formula & symmetry & case & method & remark & result & expt. \\
\hline
SrPbCu2As2 & P-3m1 & - & r2SCAN+SOC & - & calculated Eg 0.0 eV & - \\
NbTi3Si2Ge2 & Pm & - & rMS-RPBEl & - & DOS near EF (about ±0.2 eV) 0.529 states/eV per atom & - \\
fct FePt & - & - & HSE12s & without LO-TO splitting & highest optical phonon frequency at Γ 219 cm-1 & - \\
BBiO4Sr & #12 & - & r2SCAN+D3(BJ)-ATM & - & static εr 28 & - \\
O3RuSr & #140 & +1% isotropic strain within the (110) plane & DFT-LDA & - & DOS near EF (about ±0.2 eV) 0.680 states/eV per atom; near-EF spin polarization -9.95 %; maximum spin magnetic moment on a single atom 0.939 Bohr magnetons & unstrained O3RuSr (Pnma): ordered moment = 1.4 μB (for Ru, neutron powder diffraction) \\
AgLaSn & #216 & - & DFT (PBEsol) & - & DOS near EF (about ±0.2 eV) 0.107 states/eV per atom; GH 30.26 GPa; Hill-averaged Young's modulus 79.32 GPa; elastic constant C11 118.9 GPa; elastic constant C12 45.35 GPa; elastic constant C44 26.55 GPa & - \\
AlKSi & #187 & - & r2SCAN+D4 & - & calculated Eg 0.4 eV & - \\
CuPRu & #216 & - & SevenNet-l3i5 (machine-learned potential) & - & min. optical phonon freq. at Γ (imag. as negative) 185.5 cm-1 & - \\